wurtzite GaP [P63mc]; DFT-HSE06; theoretical smallest direct gap: 2.103 eV [experiment: GaP (P63mc): band gap = 2.19 eV (nanostructure, film, 10 K, photoluminescence excitation)]